Calculated properties

compound; symmetry; system; theory; remark; result; experiment
SnSi₅C₆; P3m1, #156; neutral antisite silicon on the tin sublattice, calculated in a cell of 48 atoms; vdW-DF; -; "theoretical maximum gap around the Fermi energy 1.459 eV; theoretical energy of the lowest unoccupied state relative to the highest occupied state 1.459 eV"; -
Y3In2Al2GaN8; Cm; -; DFT (PBEsol); -; "theoretical maximum gap around the Fermi energy 1.244 eV; theoretical energy of the lowest unoccupied state relative to the highest occupied state 1.244 eV"; -
β-InSe; -; ε_biaxial = -4.5%, strain plane (0001); HSE03; -; "theoretical maximum gap around the Fermi energy 1.796 eV; theoretical energy of the lowest unoccupied state relative to the highest occupied state 1.796 eV"; unstrained InSe (P63/mmc): band gap = 1.27 eV (300 K, optical absorption)
2H-MoSe₂; -; neutral molybdenum vacancy, calculated in a cell of 24 atoms; r2SCAN meta-GGA; -; "theoretical maximum gap around the Fermi energy 0.288 eV; theoretical energy of the lowest unoccupied state relative to the highest occupied state 0.000 eV"; undoped MoSe2 (P63/mmc): band gap = 1.2 eV (single crystal, optical absorption)
Al3NPAs; Imm2; -; TPSS; -; "theoretical maximum gap around the Fermi energy 0.553 eV; theoretical energy of the lowest unoccupied state relative to the highest occupied state 0.553 eV"; -
rhombohedral BaTiO₃; -; iron at the titanium position, 1-in-7 doping, with -3% equibiaxial strain parallel to (0001); DFT (PBEsol); doubtful; theoretical maximum gap around the Fermi energy 0.975 eV; BaTiO3 (perovskite): band gap = 3.2 eV (approximate, undoped)
Sc₂In₃AlN₆; Pm, #6; silicon at the indium position (site 2 of 3), 1 of 6 replaced; r2SCAN meta-GGA; -; "theoretical maximum gap around the Fermi energy 2.232 eV; theoretical energy of the lowest unoccupied state relative to the highest occupied state 0.000 eV"; -
Be₃ZnO₄; I-42m, #121; neutral zinc vacancy, biaxial ε_∥ = +0.5% on (001), 32 atoms/cell; BLYP+D3(BJ); -; "theoretical maximum gap around the Fermi energy 3.905 eV; theoretical energy of the lowest unoccupied state relative to the highest occupied state 0.348 eV"; -